Simulation summary

formula & symmetry & system & method & remark & highest-frequency Γ mode without LO–TO splitting [1/cm] & experiment \\
\hline
ordered Si$_{0.5}$Sn$_{0.5}$ & R$\bar{3}$m & - & GFN1-xTB (tight binding) & without LO-TO splitting & 399 & - \\
Ta2As3P & Cm & -2% uniaxial strain along [001] & DFT-PBEsol & without LO-TO splitting & 354 & - \\
MoHfSiN & R3m & - & PET-MAD-S 1.6 (machine-learned potential) & without LO-TO splitting & 527 & - \\
fluorite-type cobalt disilicide & Fm$\bar{3}$m & -0.8% biaxial strain in the (110) plane & GFN1-xTB (tight binding) & without LO-TO splitting & 347 & - \\
WO3 & P4/nmm & +0.75% biaxial strain in the (001) plane & DFT-PBEsol & without LO-TO splitting & 1006 & - \\
ordered PbSe$_{0.5}$Te$_{0.5}$ & R$\bar{3}$m & +1% biaxial strain in the (0001) plane, other dimensions held & DFT-PBE & without LO-TO splitting & 115 & - \\
ordered AlP$_{0.5}$As$_{0.5}$ & R3m & - & DFT-PBEsol & without LO-TO splitting & 414 & - \\
TiWAl2Ru2 & Imm2 & - & MACE-MPA-0 (machine-learned potential) & without LO-TO splitting & 433 & - \\
BaHfFe$_{2}$Si$_{2}$ & P4mm & - & DFT-PBE & without LO-TO splitting & 398 & - \\
diamond-cubic germanium & Fd$\bar{3}$m & - & WC & without LO-TO splitting & 287 & highest zone-centre phonon = 300.7 cm⁻¹ (diamond, single crystal, 298 K, Raman scattering) \\
Mn$_{2}$PtNi & Pmmm & +1% biaxial strain in the (001) plane & DFT (LDA) & doubtful; without LO-TO splitting & 296 & - \\
monoclinic yttrium niobate & - & +0.75% uniaxial strain along [001] & DFT-PBEsol & without LO-TO splitting & 795 & unstrained YNbO4 (M fergusonite (monoclinic), C2/c): highest zone-centre phonon = 832 cm⁻¹ (Raman-active modes only, Raman spectroscopy) \\
ordered Sc$_{0.5}$In$_{0.5}$N & R$\bar{3}$m & - & SevenNet-0 (machine-learned potential) & without LO-TO splitting & 564 & - \\
fluorite-type LuH2 & Fm-3m & -0.5% biaxial strain in the (111) plane & CHGNet 0.3.0 (machine-learned potential) & without LO-TO splitting & 787 & unstrained LuH2 (Fm-3m): highest zone-centre phonon = 1200 cm⁻¹ (powder, Raman spectroscopy) \\
ordered Si$_{0.5}$Ge$_{0.5}$ & R$\bar{3}$m & - & GFN1-xTB (tight binding) & without LO-TO splitting & 436 & Si0.5Ge0.5 (diamond-type random alloy, Fd-3m): highest zone-centre phonon = 490 cm⁻¹ (film, 300 K, Raman scattering) \\
Ga$_{6}$PAs$_{5}$ & P3m1 & - & PET-OMat-S (machine-learned potential) & without LO-TO splitting & 344 & - \\